Calculated properties

At the DFT-PBEsol level, ordered Mg₀.₅Cd₀.₂₅Zn₀.₂₅O (P3m1) (P3m1 ordering, 30% unlike pairs) (remark: doubtful: it includes the strain energy of another functional's geometry) shows a formation energy from the elements of -1.92 eV per atom.
At the TPSS level, NbW2Mo (P2/m) (+1% biaxial strain in the (001) plane) shows a DOS near E_F (about ±0.2 eV) of 0.424 states/eV per atom and a Fermi velocity averaged over the Fermi surface of 7.525 10⁵ m/s.
At the WC level, ordered Ta₀.₅Nb₀.₅NiAl₂ (Cm) (pressure: 5 GPa) shows a theoretical band-gap energy of 0.00 eV.
At the DFT-PBE level, TiNbGe₂Si₂ (C2) shows a mean atomic volume of 15.4 Å3/atom.
At the DFT-HSE06 level, TiSnS4 (P3m1) (at 1.5 GPa) shows a theoretical direct band gap of 1.285 eV.
According to TPSS, actinium nitride (AcN) (P6₃mc) ((0001) plane strained biaxially by +0.75%) has a strain energy of 0.588 meV atom⁻¹ and a ⟨σ_∥⟩ (tension positive) of 0.474 GPa.
At the RPBE level, Ni4TiPbO8 (F-43m) (on the lattice of Ni4TiGeO8) shows a theoretical band-gap energy of 0.00 eV.
According to DFT-PBE, TiPtPd2Si4 (Pm) (+4.5% shear strain between [010] and [001]) has an avg. NN distance r_NN of 2.485 Å, a minimum first-shell distance around Si of 2.465 Å and a maximum first-shell Si–neighbour separation r_max of 2.797 Å.
According to RPBE, ordered Mg₀.₅Cd₀.₅S (R3m) ((0001) plane strained biaxially by +2%) has a mean atomic volume of 26.3 Å3/atom.
According to DFT-PBEsol, intermetallic MnFePd₆ (P4/mmm) has a mean atomic volume of 14.2 Å3/atom.
At the DFT-PBEsol level, ordered CdSe₀.₂₅S₀.₂₅Te₀.₅ (P4/mmm) shows a formation energy from the elements of -0.31 eV per atom.
At the rev-vdW-DF2 level, PbBrI (P3m1) shows a theoretical direct band gap of 2.284 eV.
At the DFT-PBE level, Ti2PtPdSi2 (Pmn21) (+2.4% uniaxial strain along [001]) shows a mean atomic volume of 15.1 Å3/atom.
According to PET-OMAD-S (machine-learned potential), hcp Ru (P6₃/mmc) ((101̄0) plane strained biaxially by -0.75%) has a strain energy of 3.304 meV atom⁻¹ and a ⟨σ_∥⟩ (tension positive) of -5.381 GPa.
At the HSE06@PBE level, ordered Tl₃Si₀.₅Ge₀.₅F₇ (Cmmm) shows a theoretical band-gap energy of 4.66 eV.
Experiment gives unstrained SiC (4H, P63mc) a band gap of 3.23 eV (approximate). According to DFT-r2SCAN, 4H-SiC ((0001) plane strained biaxially by +4.5%) has a theoretical band-gap energy of 2.19 eV.
At the PBE+D3(BJ) level, a sheet of Hg2SnBr6 (remark: doubtful: it includes the strain energy of another functional's geometry) shows a formation energy from the elements of -0.72 eV per atom.
At the PET-MAD-S 1.6 (machine-learned potential) level, tantalum tungsten carbide (TaWC₂) (R3̄m) (applied [112̄0]–[0001] shear of +3.38%) shows a strain energy of 8.288 meV atom⁻¹ and a stress in shear of 7.393 GPa.
According to DFT-PBEsol, Mg4VN4 (P-43m) (no spin) has an energy relative to the solution obtained from ferromagnetic initial spins of 89.54 meV per V atom.
At the AM05 level, ordered Sc₀.₅Al₀.₂₅Ga₀.₂₅N (P1̄) (P1̄ ordering, 60% unlike pairs) shows a total energy with respect to the Cm-ordered phase of -0.394 meV atom⁻¹.
At the DFT-PBE level, Mg4NdNi (Cmmm) shows a mean atomic volume of 22.3 Å3/atom.
In the lab, unstrained Fe (Im-3m) shows a volume of 11.76 Å³/atom (298 K, diffraction). At the EAM (force field) level, Fe (I4/mmm) (+2.4% uniaxial strain parallel to [001]) shows a mean atomic volume of 11.8 Å3/atom.
When HgBr2 (Cmc21) is measured, the band gap is 3.3 eV. At the GW (G₀W₀@PBE) level, HgBr2 (P42/nmc) shows a theoretical direct band gap of 2.357 eV.
According to DFT-PBE, ordered Sn₀.₅Si₀.₂₅Ge₀.₂₅O₂ (Immm) (ε_biax = +3% in the (001) plane, all other strains zero) has an effective mass of electrons of 0.15 mₑ.